r²SCAN predicts that the (11-1) surface of GaRuO4 (P21/c) has an ionization energy of 7.01 eV.
r2SCAN+rVV10 predicts that a (100)-oriented surface of K$_{3}$SbTe$_{3}$ (P2$_{1}$3, cubic) has an ionization energy of 4.36 eV.
r2SCAN+U+rVV10 predicts that a (410)-oriented surface of CaFe$_{2}$O$_{4}$ (monocalcium ferrite) (Pnma, orthorhombic) has an ionization energy of 4.58 eV.
r²SCAN predicts that the (001) surface of BaGeO3 (P212121) has an ionization energy of 5.39 eV.
r2SCAN+rVV10 gives a (001)-oriented surface of AlSr$_{3}$Sb$_{3}$ (Cmce, orthorhombic) an ionization energy of 3.72 eV.
r2SCAN+rVV10 predicts that a (201)-oriented surface of SbAs$_{3}$Te$_{6}$ (P2$_{1}$/m, monoclinic) has an ionization energy of 4.89 eV.
r²SCAN predicts that a (10$\bar{2}$)-oriented surface of Bi$_{2}$CaSe$_{4}$ (P2/m, monoclinic) has an ionization energy of 5.21 eV.
r²SCAN predicts that the (101) surface of Ba3TiO5 (I4/mcm) has an ionization energy of 4.32 eV.
r²SCAN predicts that a (001)-oriented surface of scheelite-type ZnSrF$_{4}$ has an ionization energy of 8.30 eV.
r2SCAN+D4 predicts that the (0001) surface of ZrH2As2O6 (P-3m1) has an ionization energy of 6.42 eV.
r2SCAN+rVV10 predicts that a (01$\bar{1}$2)-oriented surface of CdCN$_{2}$ (cadmium carbodiimide) (R$\bar{3}$m, rhombohedral) has an ionization energy of 5.00 eV.
r²SCAN predicts that a (100)-oriented surface of sulvanite-type copper tantalum selenide has an ionization energy of 4.68 eV.
r²SCAN predicts that a (010)-oriented surface of Ga$_{2}$InAs$_{3}$ (Cc, monoclinic) has an ionization energy of 5.08 eV.
r²SCAN gives a (010)-oriented surface of AlGaTe$_{3}$ (Cc, monoclinic) an ionization energy of 5.19 eV.
r²SCAN predicts that a (120)-oriented surface of Ga$_{7}$Cu$_{8}$SbO$_{16}$ (C2/m, monoclinic) has an ionization energy of 4.84 eV.
r²SCAN predicts that a (001)-oriented surface of tetragonal diindium trisulfide has an ionization energy of 6.14 eV.
r2SCAN+rVV10 predicts that a (110)-oriented surface of Ga$_{2}$GeS (I$\bar{4}$2d, tetragonal) has an ionization energy of 5.14 eV.
r2SCAN+rVV10 gives a (100)-oriented surface of SiBr$_{2}$Cl$_{2}$ (silicon dibromide dichloride) (C2/c, monoclinic) an ionization energy of 7.52 eV.
r²SCAN predicts that a (010)-oriented surface of BeBa$_{2}$P$_{2}$ (Ibam, orthorhombic) has an ionization energy of 2.31 eV.
r2SCAN+rVV10 predicts that a (001)-oriented surface of Ge$_{2}$Te$_{3}$ (C2/m, monoclinic) has an ionization energy of 5.40 eV.
r²SCAN gives a (100)-oriented LiSmW2O8 surface (P-1, #2) (remark: 4f levels left out) an ionization energy of 7.32 eV.
r²SCAN gives a (10$\bar{1}$4)-oriented surface of calcite calcium carbonate an ionization energy of 6.18 eV.
r²SCAN gives a (110)-oriented surface of GaP (gallium monophosphide) an ionization energy of 5.49 eV. In experiments on it, the ionisation energy is 6.01 eV ((110) face).
PBEsol gives a (100)-oriented surface of Mn$_{3}$Ni$_{2}$O$_{8}$ (C2/m, monoclinic) an ionization energy of 5.34 eV.
r2SCAN+rVV10 gives a (130)-oriented surface of ZnMg$_{2}$O$_{3}$ (Immm, orthorhombic) an ionization energy of 5.04 eV.
r2SCAN+rVV10 predicts that a (0001)-oriented surface of Bi$_{2}$GeSe$_{4}$ (R$\bar{3}$m, rhombohedral) has an ionization energy of 5.88 eV.
r²SCAN predicts that a (100)-oriented surface of Mo$_{2}$CuTmO$_{8}$ (P2/c, monoclinic) (remark: 4f levels left out) has an ionization energy of 5.41 eV.
r2SCAN+U predicts that a (010)-oriented surface of NiV$_{2}$O$_{6}$ (nickel(II) metavanadate) (P$\bar{1}$, triclinic) has an ionization energy of 7.80 eV.
r²SCAN gives a (001)-oriented surface of NbAgRb$_{2}$S$_{4}$ (Fddd, orthorhombic) an ionization energy of 4.89 eV.
r2SCAN+rVV10 gives a (010)-oriented surface of AlCuTeS (Cc, monoclinic) an ionization energy of 5.40 eV.
r2SCAN+rVV10 gives a (110)-oriented surface of Ga$_{2}$GeSe (I$\bar{4}$2d, tetragonal) an ionization energy of 5.07 eV.
r2SCAN+rVV10 gives a (31$\bar{1}$)-oriented surface of TiHf$_{2}$O$_{6}$ (P2$_{1}$/c, monoclinic) an ionization energy of 6.97 eV.